crystal & space group & system & theory & remark & result & experiment \\
\hline
ilmenite-type MnSnO3 & R-3 & - & GGA-PBEsol & not the ground state & average volume per atom 11.9 Å3/atom & volume = 12.02 Å³/atom (diffraction) \\
In3GaAs3Sb & No. 6 & - & r²SCAN & - & average volume per atom 28.7 Å3/atom & - \\
lanthanum copper silicide (LaCuSi3) & No. 107 & - & PET-MAD-S 1.6 (machine-learned potential) & - & C44 62.31 GPa; νH 0.315; longitudinal wave speed cL in a polycrystal 5.363 km s⁻¹; transverse acoustic velocity vT in polycrystalline form 2.788 km s⁻¹; Debye temperature (elastic) 358.6 K & - \\
TiVMoTe6 & Cm & - & rVV10 & - & ΔHf -0.31 eV atom⁻¹ & - \\
TiSi2C3 & No. 119 & +1.5% uniaxial strain parallel to [001] & r²SCAN & - & average volume per atom 11.3 Å3/atom & - \\
CdHg3TeSe3 & No. 8 & - & HSE & - & theoretical minimum vertical band gap 0.213 eV & - \\
HfVW & P4/nmm & - & GGA-PBEsol & without LO-TO splitting & highest-frequency Γ mode without LO–TO splitting 272 cm⁻¹ & - \\
niobium tungsten ruthenium carbide (NbW4RuC6) & No. 187 & - & rMS-RPBEl & doubtful: it includes the strain energy of another functional's geometry & ΔHf 0.01 eV atom⁻¹ & - \\
β-CuAlO2 & - & - & LMBJ & - & me* 0.66 mₑ & - \\
MgLaAgAu intermetallic & No. 160 & - & r²SCAN+SOC & - & D(E) averaged from about 0.2 eV below to about 0.2 eV above EF 0.659 states/eV per atom; ⟨vF⟩ 4.998 10⁵ m/s & - \\
Sn2Ge2Se3Te & Pm & +4.5% uniaxial strain along [010] & rVV10 & - & softest optical mode frequency at q = 0 (negative if unstable) 19.87 cm⁻¹ & - \\
SrScPO & No. 26 & - & SG4 & - & Debye temperature (elastic) 226.3 K & - \\
cobalt rhodium oxide (CoRh3O8) & No. 166 & - & HSE & doubtful: it includes the strain energy of another functional's geometry & ΔHf -0.55 eV atom⁻¹ & - \\
calcite-type ScBO3 & - & - & B3LYP & - & theoretical minimum vertical band gap 6.574 eV & - \\
Sc2TiGaC & P4/mmm & - & r²SCAN & - & ΔHf -0.77 eV atom⁻¹ & - \\
Sr6SiGeO2 & Imm2 & at 1.5 GPa & r²SCAN & without LO-TO splitting & highest-frequency Γ mode without LO–TO splitting 367 cm⁻¹ & - \\